DFT results

We ran HSE on Hg2(OH)F3·H2O (P21/m, No. 11) and found that its computed smallest direct band-gap energy Eg,dir is 3.42 eV and its computed Eg^SOC is 3.28 eV.
We ran HSE on triclinic W2La2O9 and found that its computed smallest direct band-gap energy Eg,dir is 4.51 eV.
We ran HSE on BaPbO2 (P21/c) and found that its computed smallest direct band-gap energy Eg,dir is 3.57 eV and its computed Eg^SOC is 3.38 eV.
When MgCaTe2 (R-3m, No. 166) is calculated with HSE, the computed smallest direct band-gap energy Eg,dir is 3.24 eV.
When RaCO3 (Pmmn, No. 59) is calculated with HSE, the computed smallest direct band-gap energy Eg,dir is 6.79 eV.
We ran HSE on MgLiB3C3 (R-3c, No. 167) and found that its computed smallest direct band-gap energy Eg,dir is 1.37 eV.
We ran HSE on Al2AsP (I-42d) and found that its computed smallest direct band-gap energy Eg,dir is 2.14 eV.
We ran HSE on NaOH·H2O (Pbca) and found that its computed smallest direct band-gap energy Eg,dir is 6.01 eV.
When monoclinic NbYO4 is calculated with HSE, the computed smallest direct band-gap energy Eg,dir is 5.38 eV and the computed Eg^SOC is 5.24 eV. Measurements on it find a band gap of 4.4 eV (transmittance) and a band gap of 4.55 eV (monoclinic fergusonite, powder, UV-vis diffuse reflectance).
When Hf3O3N2 (Cmcm) is calculated with r2SCANh, the computed smallest direct band-gap energy Eg,dir is 4.64 eV, the computed Eg^SOC is 4.49 eV, the theoretical density is 9.13 g/cm³ and the energy relative to competing phases is 26 meV/atom.
When CdMg2Te3 (Pnnm, No. 58) is calculated with HSE, the computed smallest direct band-gap energy Eg,dir is 2.66 eV and the computed Eg^SOC is 2.38 eV.
We ran HSE on Ga2TlKS4 (C2/c, No. 15) and found that its computed smallest direct band-gap energy Eg,dir is 3.45 eV and its computed Eg^SOC is 3.25 eV.